Calculated properties

tetragonal Ga₂PtCuSr (space group I4̄m2, #119) was studied in DFT (PBEsol), where its ΔE_f equals -0.54 eV atom⁻¹. Within DFT (LDA), cubic SnMg₄SiO₈ (space group F4̄3m, #216) (remark: doubtful: it includes the strain energy of another functional's geometry) is found to have an E_mix (ref. Mg₂SiO₄ and Mg₂SnO₄, both Fd3̄m) of 27.99 meV atom⁻¹. orthorhombic CuScBaTe₃ (space group Cmcm, #63) was studied in PET-MAD-S 1.6 (machine-learned potential), where its B_0 equals 41 GPa. Within hybrid DFT (HSE06), ScAlTe3 (space group P21/m) is found to have a computed band gap E_g of 1.71 eV. tetragonal TiCu₂Li₂S₄ (space group I4̄2m, #121) was studied in DFT (PBEsol), where its ΔE_f equals -1.04 eV atom⁻¹. tetragonal GaCd₂LiTe₄ (space group I4̄2m, #121) (1.5 GPa) was studied in DFT (r2SCAN) (remark: without LO-TO splitting), where its maximum zone-center phonon frequency (no LO-TO splitting) equals 328 cm⁻¹. tetragonal BiIr₂Hf₂Sb (space group P4̄m2, #115) was studied in hybrid DFT (HSE06), where its wavenumber of the lowest-lying optical phonon at the Brillouin zone centre (negative if imaginary) equals 97.56 cm⁻¹. Within DFT (PBEsol), Mg3ZnSi2O8 (space group Cm) is found to have a computed band gap E_g of 3.64 eV. Within DFT (PBEsol), rhombohedral CdCN₂ (space group R3̄m, #166) (+1% equibiaxial strain in (0001)) is found to have an atomic volume of 13.2 Å^3/atom. Measurements on unstrained CdCN2 (R-3m) find a volume of 13.10 Å³/atom (diffraction). CsBeBrCl2 (space group Cc) was studied in DFT (PBEsol), where its CBM effective mass equals 0.41 m_e. orthorhombic GaInNa₂H₄ (space group Amm2, #38) was studied in AFQMC, where its cohesive energy (E_coh) equals 2.261 eV atom⁻¹. trigonal Zn₂MgN₂ (space group P3̄m1, #164) was studied in DFT (PBEsol), where its computed band gap E_g equals 0.32 eV. orthorhombic ZnPb₃STe₃ (space group Amm2, #38) was studied in DFT (PBEsol), where its atomic volume equals 30.9 Å^3/atom. monoclinic InAlLa₂O₆ (space group P2₁/c, #14) was studied in DFT (PBEsol), where its CBM effective mass equals 0.58 m_e. zinc-blende ZnSe (space group F4̄3m, #216) was studied in r2SCAN+D3(BJ), where its computed E_g (direct) equals 1.876 eV. As measured, ZnSe (F-43m) has a band gap of 2.8 eV (bulk). W4SeS3Te4 (space group Pm) was studied in r2SCAN+rVV10 (remark: doubtful), where its CBM effective mass equals 0.62 m_e. Within DFT (PBEsol), monoclinic Cd₄BeMgSe₂Te₄ (space group C2, #5) (+2% [010] uniaxial strain) is found to have an atomic volume of 29.6 Å^3/atom. spinel Ni₂GeO₄ (16 GPa) was studied in hybrid DFT (HSE06), where its largest local magnetic moment (spin contribution) equals 1.723 μB. In the lab, Ni2GeO4 (spinel, Fd-3m) at ambient pressure shows an ordered moment of 2.2 μB (for Ni, neutron diffraction). orthorhombic TiYNO₂ (space group I2₁2₁2₁, #24) was studied in DFT (PBEsol), where its wavenumber of the lowest-lying optical phonon at the Brillouin zone centre (negative if imaginary) equals 34.15 cm⁻¹, its mean clamped-ion dielectric constant equals 8.120 and its directionally averaged long-wavelength refractive index equals 2.850. Within DFT (PBEsol), rhombohedral MoNa₂Br₆ (space group R3̄, #148) is found to have a computed band gap E_g of 0.00 eV. tetragonal Cd₅S₄Te (space group I4̄m2, #119) was studied in Stillinger-Weber (force field), where its wavenumber of the lowest-lying optical phonon at the Brillouin zone centre (negative if imaginary) equals 56.99 cm⁻¹. Within DFT (PBEsol), tetragonal TlCs₄I₄Cl (space group I4, #79) is found to have a ΔE_f of -1.56 eV atom⁻¹. hexagonal Ni₃Pd₃Ge₂Si (space group P6̄2m, #189) was studied in DFT (PBEsol), where its atomic volume equals 12.9 Å^3/atom. hexagonal ZnRh₃ (space group P6₃/mmc, #194) (in the Cu₃Zn lattice) was studied in DFT (PBEsol), where its ρ_ph(300 K) in the ab plane equals 17.77 μΩ cm, its phonon contribution to the c-axis resistivity at 300 K equals 35.90 μΩ cm, its electron-phonon coupling parameter equals 0.439 and its electron mean free path λ (300 K) equals 4.822 nm. tetragonal Bi₂YO₄Br (space group P4/mmm, #123) was studied in DFT (PBEsol), where its atomic volume equals 17.0 Å^3/atom. In the lab, Bi2YO4Br (P4/mmm) shows a volume of 17.10 Å³/atom (diffraction). Within rSCAN, Zr3VO (space group Pm-3m) (remark: doubtful: it includes the strain energy of another functional's geometry) is found to have a ΔE_f of -1.06 eV atom⁻¹. Sc3CuO6 (space group P-1) (+1.5% biaxial strain in the (010) plane) was studied in DFT (LDA), where its strain energy equals 5.196 meV atom⁻¹ and its mean in-plane stress σ_∥ (positive = tensile) equals 5.206 GPa. Within hybrid DFT (HSE06), trigonal YLaO₃ (space group P3m1, #156) (under biaxial strain of -2.25% in the (0001) plane, other dimensions fixed) is found to have a computed E_g (direct) of 5.991 eV. Within hybrid DFT (HSE06), monoclinic ThAg₂K₂S₄ (space group C2/m, #12) (-0.8% [100] uniaxial strain) is found to have an atomic volume of 25.4 Å^3/atom. orthorhombic AlGa₂AsP₄ (space group Amm2, #38) was studied in hybrid DFT (HSE06), where its atomic volume equals 21.0 Å^3/atom. rhombohedral InSc₂Y₂N₅ (space group R3m, #160) was studied in DFT (PBEsol), where its elastic tensor component C13 equals 96.38 GPa, its elastic tensor component C33 equals 358.5 GPa, its elastic tensor component C44 equals 105.0 GPa, its ν (Hill average) equals 0.240, its longitudinal sound speed in the polycrystalline material equals 7.596 km/s and its transverse sound velocity v_t of the polycrystalline aggregate equals 4.441 km/s. rhombohedral Co₃PdGeSi₃ (space group R3, #146) was studied in SCAN, where its near-Fermi-level density of states (DOS, window half-width ≈ 0.2 eV) equals 0.425 states/eV per atom.